Calculated properties

formula  symmetry  system  experiment  method  remark  result
cubic K3Sb  -  -  -  GGA-PBEsol  without LO-TO splitting  ω_max(Γ) 119 cm⁻¹
AlBPSb  P3m1  uniaxially strained by +2.4% along [0001], zero transverse strain  -  GGA-PBEsol  -  energy difference ΔE with respect to the unstrained lattice 7.400 meV atom⁻¹; σ_uniaxial (tensile > 0) 5.021 GPa
Al4NP3  R3m  -  -  PET-MAD-S 1.6 (machine-learned potential)  without LO-TO splitting  ω_max(Γ) 704 cm⁻¹
intermetallic RuPtAgAl  F-43m  -  -  r²SCAN  -  K0 200 GPa
zinc telluride ZnTe  F-43m  -1.2% (001) biaxial strain  unstrained ZnTe (zincblende, F-43m): bulk modulus 51 GPa  GGA-PBEsol  -  K0 55 GPa
intermetallic NbTa  Pm-3m  -  NbTa (alloy, Im-3m): Debye temperature 239 K (calorimetric, T³ term of normal-state heat capacity)  revPBE  -  elastic modulus C44 46.85 GPa; Poisson's ratio νH in the Hill approximation 0.377; isotropic aggregate VP 4.509 km/s; polycrystalline transverse sound velocity 2.003 km/s; θD^el 254.6 K
lanthanum yttrium ruthenium boride LaYRu6B4  P6/mmm  -  -  PET-OMAD-S (machine-learned potential)  -  K0 217 GPa
B2 AgSc  Pm-3m  -  -  r²SCAN  -  resistivity ρ at 300 K 19.2 μΩ cm
intermetallic MgZnSn  F-43m  -  -  GGA-PBEsol  -  elastic modulus C44 27.93 GPa; Poisson's ratio νH in the Hill approximation 0.303; isotropic aggregate VP 4.064 km/s; polycrystalline transverse sound velocity 2.160 km/s; θD^el 258.7 K
half-Heusler NiSnTi  F-43m  -  highest zone-centre phonon 255 cm⁻¹ (Raman spectroscopy)  GGA-PBEsol  without LO-TO splitting  ω_max(Γ) 254 cm⁻¹
double perovskite Ba2CdO6W  -  -  -  PBE0@PBE  -  calculated energy gap 5.52 eV
wurtzite SZn  -  at a pressure of 2.5 GPa  SZn (P63mc) at ambient pressure: volume 19.81 Å³/atom (diffraction)  GGA-PBE  -  volume per atom 19.5 Å³ per atom
half-Heusler LiZnAs  F-43m  -1% biaxial strain in the (001) plane  -  DFT-LDA  -  energy difference ΔE with respect to the unstrained lattice 1.433 meV atom⁻¹; mean in-plane normal stress in the tension-positive convention -1.373 GPa
ZnSiN2  P3m1  +1% biaxial strain in the (10-10) plane  -  GGA-PBE  -  average electron effective mass 0.20 m_0
rock salt BaS  -  -  band gap 3.8 eV (rock salt, indirect)  GW (G0W0 from PBE)  -  calculated energy gap 3.56 eV
TiMo2  I4/mmm  -  -  GGA-PBEsol  -  volume per atom 15.3 Å³ per atom
Al  Fm-3m  uniaxial strain ∥ [001]: +1%  unstrained Al (Fm-3m): volume 16.60 Å³/atom (diffraction)  PET-OMAD-S (machine-learned potential)  -  volume per atom 16.2 Å³ per atom
cristobalite-type AsBO4  -  -  -  GGA-PBEsol  -  polycrystalline shear modulus in the Voigt-Reuss-Hill approximation 40.96 GPa; Hill-averaged Young's modulus 97.37 GPa; elastic modulus C11 113.2 GPa; elastic modulus C12 -11.98 GPa; elastic modulus C13 44.55 GPa
GaAlN2  R3m  -  -  GGA-PBEsol  -  unit cell dimension a 3.138 angstrom; c lattice constant 15.37 angstrom; mass density 4.741 g cm⁻³; mean nearest-neighbour distance 1.905 angstrom
rock-salt TiN  Fm-3m  +1% biaxial strain in the (110) plane, other dimensions held  -  GFN1-xTB (tight binding)  -  energy difference ΔE with respect to the unstrained lattice 3.685 meV atom⁻¹; mean in-plane normal stress in the tension-positive convention 5.146 GPa
intermetallic WIr2Ti  P4/mmm  -  -  DFT-LDA  -  average DOS within approximately ±0.2 eV of the Fermi level 0.844 states/eV per atom; avg. Fermi velocity vF 4.182 10⁵ m/s
WGeSi  P4/nmm  -  -  GGA-PBEsol  -  basal-plane ρλ 49.55 10⁻¹⁶ Ω m²; ρ0 × λ (∥ c) 33.11 10⁻¹⁶ Ω m²; Poisson's ratio νH in the Hill approximation 0.179; isotropic aggregate VP 6.251 km/s; polycrystalline transverse sound velocity 3.909 km/s; θD^el 530.1 K
antifluorite Li2Se  Fm-3m  uniaxial strain ∥ [001]: +1.6%  -  PET-OMAD-S (machine-learned potential)  -  energy difference ΔE with respect to the unstrained lattice 0.784 meV atom⁻¹; σ_uniaxial (tensile > 0) 0.903 GPa
yttrium gallium nitride YGaN2  P3m1  -0.75% (11-20) biaxial strain  -  GGA-PBEsol  -  isotropic aggregate VP 5.840 km/s; polycrystalline transverse sound velocity 2.631 km/s; θD^el 362.2 K